Computed values

DFT-LDA run on zinc-blende CdSe (F-43m), at 4 GPa finished: V/N = 25.9 A^3/atom [measured: CdSe (P63mc) at ambient pressure: volume = 28.05 Å³/atom (diffraction)]
DFT (PBEsol) run on C2 Hf1 Si1 (P3m1) finished: formation enthalpy = -0.05 eV/atom
rSCAN run on omeiite (OsAs2) (Pnnm) finished: direction-averaged hole mass mh (harmonic mean) = 1.060 m_0
DFT (PBEsol) run on Ta3VC4 (Cmmm), on the lattice of Ta3NbC4 finished: N(E) within ~0.2 eV of EF = 0.389 states/eV per atom
GFN1-xTB (tight binding) run on Br1 Cu4 I3 (P-43m) finished: incompressibility = 53 GPa
DFT-LDA run on Al3 Cu1 (I4/mmm) finished: calculated VBM–CBM gap = 0.00 eV
SevenNet-l3i5 (machine-learned potential) run on breithauptite (NiSb) (P63/mmc), ε = +3% along [0001], all other strain components zero (remark: without LO-TO splitting) finished: highest-frequency Γ mode without LO–TO splitting = 202 1/cm
DFT (PBEsol) run on hexagonal LiO (P63/mmc), +3% biaxial strain in the (11-20) plane, other dimensions held finished: mean nearest-neighbour distance = 1.801 angstrom, smallest first-neighbour distance of lithium = 1.981 angstrom, longest center-to-vertex distance in the Li coordination polyhedron = 2.227 angstrom